C5H10Ag2N4S2 (P2/c): theory against experiment

### Volume
| source | value | notes |
|---|---|---|
| r2SCAN+rVV10 | 11.32 Å³/atom | calculated |
| lab | 11.71 Å³/atom | 293 K, diffraction |